First-principles data

According to rVV10, Ge₂C₃ in R3̄m, No. 166 (at 1.5 gigapascals) has a mean atomic volume of 11 A^3/atom. When unstrained SnK2Br6 (phase not stated) is measured, the density is 3.783 g/cm³. According to DFT-PBEsol, cubic SnK₂Br₆ (+1.5% (001) biaxial strain) has a calculated density of 3.813 g/cc, a mean nearest-neighbor separation of 2.857 angstrom, a d_min(Sn–first shell) of 2.604 angstrom, a maximum first-shell Sn–neighbour separation r_max of 2.618 angstrom and an ε_zz (z normal to the (001) plane) of -1.724 %. According to DFT-PBEsol, Co₃RuSi₄ in R3, No. 146 has a D(E) averaged from about 0.2 eV below to about 0.2 eV above E_F of 0.604 states/eV per atom, a spin polarization around the Fermi energy of -36.79 % and a largest on-site spin moment of 0.249 Bohr magnetons. According to MACE-MPA-0 (machine-learned potential), CuCo in R3̄m, No. 166 has a lowest optical-branch frequency at the BZ center (negative for an imaginary mode) of 119.5 cm⁻¹. At the MACE-MPA-0 (machine-learned potential) level, Pd₃Rb₂Te₄ in Fddd, No. 70 shows an E_f of -0.6 eV/atom. At the DFT-PBEsol level, VCoSi in Amm2 (+3% biaxial strain in the (001) plane, other dimensions held) shows a mean nearest-neighbor separation of 2.415 angstrom, a d_min(Co–first shell) of 2.261 angstrom and a maximum first-shell Co–neighbour separation r_max of 2.734 angstrom. According to DFT-PBE, rhombohedral YOF (+2.4% biaxial strain in (0001), no Poisson relaxation) has an average electron effective mass of 1.34 mₑ. At the PET-OMat-S (machine-learned potential) level, Ga₄PAs₃ in R3m, No. 160 (-0.5% (0001) biaxial strain) shows an energy difference ΔE with respect to the unstrained lattice of 0.502 meV per atom and a mean in-plane normal stress in the tension-positive convention of -0.725 GPa. At the DFT-PBE level, HfZr3Cu2 in P2/m (+1.5% shear strain between [001] and [010]) shows a D(E) averaged from about 0.4 eV below to about 0.4 eV above E_F of 0.688 states/eV per atom, an energy difference ΔE with respect to the unstrained lattice of 0.810 meV per atom and a τ of 0.920 GPa. According to DFT-PBE, MgCoC in P6222 has a unit-cell parameter a of 4.897 angstrom and a unit-cell edge length c of 8.946 angstrom. According to PET-OMat-S (machine-learned potential), Ni₃Co₃FeGe in P4mm, No. 99 has a mean atomic volume of 11 A^3/atom. Experiment gives LaS (Fm-3m) a Debye temperature of 276 K (NaCl type, calorimetric, from specific heat at helium temperatures). At the WC level, B1 LaS shows a second-order elastic constant C44 of 23.62 GPa, a Hill-averaged Poisson ratio of 0.292, a v_L (polycrystal) of 5.068 km/s, a polycrystalline transverse sound velocity of 2.746 km/s and a Debye temperature derived from elastic moduli of 313.5 K. At the PBE+D3(BJ) level, ZnGeN₂ in P6̄m2, No. 187 shows a lowest optical-branch frequency at the BZ center (negative for an imaginary mode) of -221.8 cm⁻¹. According to PET-OMAD-S (machine-learned potential), a free-standing 2D crystal of GeSnSe₄ (in-plane ε_xx = ε_yy = +0.8%) has a lowest optical-branch frequency at the BZ center (negative for an imaginary mode) of 62.60 cm⁻¹. At the DFT-PBE level, B3As2Sb in Imm2 (on the lattice of B3P2Sb) shows a Debye temperature derived from elastic moduli of 621.6 K. In experiments on KCoF3 (Pm-3m), the volume is 13.49 Å³/atom (diffraction). According to MACE-MPA-0 (machine-learned potential), perovskite KCoF3 in Pm-3m has a mean atomic volume of 14 A^3/atom.